When a monoclinic SnCsCl3(011) slab (Cl-terminated, with Sn, Cl and Sn beneath, from the bulk band edges) is calculated with r2SCAN+rVV10, the electron affinity (EA) is 3.0 eV. In the lab, SnCsCl3 (Pm-3m) shows an electron affinity of 3.47 eV (film, IPES aligned with DFT DOS).
When a monoclinic Ga2Ag2Te3Se(001) slab [C2] (Ag-terminated, with Te beneath, from the bulk band edges) is calculated with HSE06, the electron affinity (EA) is 4.1 eV.
When a monoclinic Sn3In2S7(101) slab [P2_1/m] (Sn-terminated, with S beneath, from the bulk band edges) is calculated with r²SCAN, the electron affinity (EA) is 5.0 eV.
We ran r2SCAN+rVV10 on a tetragonal InMg2AgTe4(110) slab [I-42m] (AgInTe2-terminated, with Mg2Te2 beneath, from the bulk band edges) and found that its electron affinity (EA) is 4.0 eV.
When an orthorhombic GaMg2PN4(230) slab [Pmn2_1] (terminated by MgGa (out of Mg4Ga2P2N4), with N, N, Mg3GaP2N4 (out of Mg4Ga2P2N4) and N beneath, from the bulk band edges) is calculated with HSE06, the electron affinity (EA) is 1.0 eV.
When a tetragonal GaIn3Sb4(110) slab [I-42m] (Sb-terminated, with 2 In beneath, from the bulk band edges) is calculated with HSE06, the electron affinity (EA) is 4.3 eV.
We ran r²SCAN on a beta′-MoO3(001) slab (terminated by half a plane of O, with Mo2O3, O, O, Mo2O3 and 4 O beneath, from the bulk band edges) and found that its electron affinity (EA) is 6.2 eV. Experiment gives MoO3 (Pnma) an electron affinity of 6.4 eV.
When the (100) surface of CaLa2O4 [Pnma] (ending in half a plane of Ca over O, from the bulk band edges) is calculated with r²SCAN, the electron affinity (EA) is 0.7 eV.
When an orthorhombic InSmBa2Se5(010) slab [Cmc2_1] (Se-terminated, with InSe beneath, from the bulk band edges) is calculated with r2SCAN+rVV10 (remark: 4f levels left out), the electron affinity (EA) is 4.5 eV.
We ran HSE06 on a rhombohedral WSc6O12(10-11) slab [R-3] (terminated by 2 O, with Sc beneath, from the bulk band edges) and found that its electron affinity (EA) is 3.2 eV.
We ran HSE06 on the (10-10) surface of hexagonal Na3Bi [P63/mmc] (ending in half a plane of Na over Na2Bi, from the bulk band edges) and found that its electron affinity (EA) is 2.7 eV.
We ran HSE06 on a rhombohedral SiAsTe3(10-14) slab [R-3] (Te-terminated, with AsTe and Si beneath, from the bulk band edges) and found that its electron affinity (EA) is 4.1 eV.
We ran r²SCAN on a wurtzite BAs(10-11) slab [P6_3mc] (B-terminated, with As beneath, from the bulk band edges) and found that its electron affinity (EA) is 3.4 eV.
When a monoclinic WMnSr2O6(001) slab [P2_1/c] (terminated by 2 O, with MnW beneath, from the bulk band edges) is calculated with r2SCAN+U, the electron affinity (EA) is 3.0 eV.
When an orthorhombic CaSeO4(100) slab [Cmce] (O-terminated, with CaSeO2 beneath, from the bulk band edges) is calculated with HSE06, the electron affinity (EA) is 3.2 eV.
When the (001) surface of BaAu2P4 [Fddd] (ending in half a plane of Ba over 2 P, from the bulk band edges) is calculated with HSE06, the electron affinity (EA) is 1.9 eV.
We ran r²SCAN on an orthorhombic Ca2Si(100) slab (Ca-terminated, with Ca beneath, from the bulk band edges) and found that its electron affinity (EA) is 1.9 eV.
When the (10-1) surface of BiAlS3 [P21/c] (ending in S over S and S, from the bulk band edges) is calculated with HSE06, the electron affinity (EA) is 3.9 eV.
We ran HSE06 on a triclinic Ge5Si11(001) slab [P1] (terminated by half a plane of Ge, with Si, Ge and Ge beneath, from the bulk band edges) and found that its electron affinity (EA) is 4.0 eV.
We ran HSE06 on an orthorhombic SrCaC2O6(100) slab [Pmc2_1] (O-terminated, with CaCO beneath, from the bulk band edges) and found that its electron affinity (EA) is 1.0 eV.
When the (011) surface of Ba3SrMo4O16 [P1] (ending in 2 O over 2 O and BaSrMo2, from the bulk band edges) is calculated with HSE06, the electron affinity (EA) is 2.7 eV.
When a monoclinic In5AuTe8(100) slab [C2] (InTe2-terminated, with Te beneath, from the bulk band edges) is calculated with r2SCAN+rVV10, the electron affinity (EA) is 4.3 eV.
We ran HSE06 on a tetragonal In2CuAgS4(101) slab [I-4] (Cu-terminated, with S beneath, from the bulk band edges) and found that its electron affinity (EA) is 4.9 eV.
When the (110) surface of CdZnGe2As4 [I-4] (ending in CdGeAs2 over As, from the bulk band edges) is calculated with HSE06, the electron affinity (EA) is 4.5 eV.